DFT results

At the optB88-vdW level, ordered CdS0.25Se0.25Te0.5 (Pm) (+2.4% biaxial strain in the (001) plane, other dimensions held) shows an energy relative to the unstrained cell of 10.25 meV/atom and a mean in-plane stress, positive in tension of 2.028 GPa.
At the PET-OMat-S (machine-learned potential) level, ordered Sn0.75Ge0.25O2 (Pmmm) (-1.5% biaxial strain in the (001) plane, other dimensions held) shows an energy relative to the unstrained cell of 9.204 meV/atom and a mean in-plane stress, positive in tension of -8.520 GPa.
At the r²SCAN level, NiRu5Ta2Ti2 (P4mm) (remark: doubtful: it includes the strain energy of another functional's geometry) shows an energy of formation of -0.47 eV/atom.
According to PBEsol, SnInAg2 (P-6m2) (+1.5% uniaxial strain along [0001], other dimensions held) (remark: doubtful) has a mean Fermi velocity of 9.368 10⁵ m/s.
According to PBE0, 4H-silicon (+3% biaxial strain in the (11-20) plane) has a calculated smallest direct gap of 2.458 eV. When unstrained Si (phase not stated) is measured, the smallest direct gap is 3.4 eV (4 K).
At the CHGNet 0.3.0 (machine-learned potential) level, 2H-silicon carbide (P63mc) (-0.75% biaxial strain in the (0001) plane) shows a lowest optical phonon at the zone centre (negative if imaginary) of 176.0 cm⁻¹.
At the r²SCAN level, Mg2CaSb2 (P-3m1) shows a bulk modulus of 44 GPa.
According to r²SCAN+rVV10, ordered Sn0.5Ge0.5O2 (P-3m1) has a volume of 12.0 Å³/atom.
At the GW (G₀W₀@PBE) level, ordered MoSe1.5Te0.5 (P3m1) (-3% biaxial strain in the (0001) plane) (remark: doubtful) shows a calculated band gap of 0.99 eV. In experiments on MoSe1.5Te0.5 (alloy, P63/mmc), the optical gap is 1.42 eV (1 layer, photoluminescence peak).
At the SevenNet-l3i5 (machine-learned potential) level, titanium orthosilicate (TiSiO4) (Pmma) shows a lowest optical phonon at the zone centre (negative if imaginary) of -72.58 cm⁻¹.
At the PBEsol level, AuSbSSe (Amm2) (at 1 GPa) shows a lattice constant a of 3.819 Å, a lattice constant b of 3.771 Å, a lattice constant c of 11.71 Å, a density of 8.465 g/cm³ and a mean distance to the nearest neighbour of 2.635 Å.
According to PET-OMat-S (machine-learned potential), ordered W0.75Mo0.25SSe (Pm) (remark: doubtful: it includes the strain energy of another functional's geometry) has an energy of formation of -0.68 eV/atom.
At the PBEsol level, ordered Hf0.5Zr0.5SiS4 (P422) shows a density of 4.493 g/cm³, a mean distance to the nearest neighbour of 2.253 Å, a lattice constant a of 6.268 Å, a lattice constant c of 5.479 Å and a mean distance from the Si site to its 4 nearest neighbours of 2.175 Å.
According to PBEsol, Al9CuAg2 (P4/mmm) (+2.4% biaxial strain in the (001) plane) has a volume of 16.4 Å³/atom.
At the rigid-ion Morse (force field) level, GeSi2O6 (C222) (+1% biaxial strain in the (100) plane) shows an energy relative to the unstrained cell of 1.789 meV/atom and a mean in-plane stress, positive in tension of 1.928 GPa.
According to PBEsol, AlGaInSb3 (P3m1) (-2.4% biaxial strain in the (0001) plane) has a lattice constant a of 4.314 Å, a lattice constant c of 10.99 Å, a density of 5.404 g/cm³, a mean distance to the nearest neighbour of 2.661 Å, a shortest distance from Ga to its first shell of neighbours of 2.644 Å and a longest distance from Ga to its first shell of neighbours of 2.649 Å.
According to PBEsol, In3Si6N11 (P4bm) has a volume of 11.6 Å³/atom.
At the LAK level, InAuSbCl (R3m) (at 1.5 GPa) shows a volume of 28.2 Å³/atom.
According to PBE, zirconium monosilicide (ZrSi) (Cmmm) has a density of 5.429 g/cm³, a mean distance to the nearest neighbour of 2.741 Å, a lattice constant a of 3.927 Å, a lattice constant b of 4.858 Å, a lattice constant c of 3.825 Å and a mean distance from the Zr site to its 12 nearest neighbours of 2.986 Å. Experimentally, ZrSi (FeB type, Pnma) has a density of 5.65 g/cm³ (x-ray).
At the LDA level, InGa3Se4 (P3m1) shows a hole mass (harmonic mean over directions) of 0.118 m_e.
At the PBEsol level, hedenbergite (FeCaSi2O6) (spins alternating (001) planes) shows a net moment of 0.00 μB/atom.
According to PBE+D3(BJ), ordered Mg0.5Zn0.5O (P3m1) (at 8 GPa) has a volume of 11.3 Å³/atom.
At the PBE level, ordered In0.25Al0.75Sb (Amm2) (-1% uniaxial strain along [001]) shows a mean electron mass of 0.06 m_e.
At the LDA level, Ca2AsCl (P3m1) (remark: doubtful) shows a hole mass (harmonic mean over directions) of 0.998 m_e.